Computed values

r2SCAN+U+rVV10 gives trigonal Co2LiRb3Br8 (#164) an average volume per atom of 32.2 Å^3/atom.
r2SCAN+rVV10 predicts that monoclinic EuN2H6Br2 (#12) has an average volume per atom of 16.5 Å^3/atom.
r2SCAN+U predicts that rhombohedral NpIn2TlI6 (#146) has an average volume per atom of 48.1 Å^3/atom.
r2SCAN+U gives Co3TiO8 (P63mc) an average volume per atom of 9.9 Å^3/atom.
DFT-r2SCAN predicts that tetragonal InPt6Fe (#123) has an average volume per atom of 15.4 Å^3/atom.
DFT-r2SCAN predicts that monoclinic Cd3TeO6 (#14) has an average volume per atom of 12.6 Å^3/atom.
r2SCAN+rVV10 predicts that cubic SnCaCs2Cl6 (#225) has an average volume per atom of 32.6 Å^3/atom.
DFT-r2SCAN predicts that tetragonal Co3Hf2Mg (#123) has an average volume per atom of 15.4 Å^3/atom.
DFT-r2SCAN predicts that monoclinic Nb3LaO9 (#12) has an average volume per atom of 14.1 Å^3/atom.
r2SCAN+rVV10 gives triclinic C14H8CuN6O2 (#2) an average volume per atom of 10.1 Å^3/atom. Experiment gives it a volume of 10.46 Å³/atom (100 K, diffraction).
DFT-r2SCAN predicts that orthorhombic MnBaO2Se (#63) has an average volume per atom of 20.7 Å^3/atom.
DFT-r2SCAN gives hexagonal SnPrLi (#186) an average volume per atom of 25.8 Å^3/atom.
r2SCAN+U predicts that Co2HAsO6 (P1) has an average volume per atom of 9.3 Å^3/atom.
DFT-r2SCAN predicts that tetragonal SnNi4Sr2Ge3 (#115) has an average volume per atom of 18.0 Å^3/atom.
r2SCAN+U predicts that Sr2CoO4 (Pmmn) has an average volume per atom of 13.1 Å^3/atom.
DFT-r2SCAN predicts that tetragonal CrW4Ta (#123) has an average volume per atom of 15.5 Å^3/atom.
DFT-r2SCAN gives hexagonal Ga3O3N (#174) an average volume per atom of 12.9 Å^3/atom.
DFT-r2SCAN gives tetragonal Al2CoMn (#123) an average volume per atom of 12.5 Å^3/atom.
DFT-r2SCAN predicts that tetragonal Ga4Rh3NiY2 (#115) has an average volume per atom of 17.3 Å^3/atom.
DFT-r2SCAN predicts that triclinic Au2Ag2Cu7 (#2) has an average volume per atom of 14.1 Å^3/atom.
r2SCAN+rVV10 predicts that rhombohedral MnCe3Rb4S8 (#166) has an average volume per atom of 27.8 Å^3/atom.
r2SCAN+rVV10 gives BaSrHgAs2 (Cmc21) an average volume per atom of 29.9 Å^3/atom.
DFT-r2SCAN gives cubic WNb2Ta (#225) an average volume per atom of 17.4 Å^3/atom.
DFT-r2SCAN gives cubic Zn4VNb (#216) an average volume per atom of 14.3 Å^3/atom.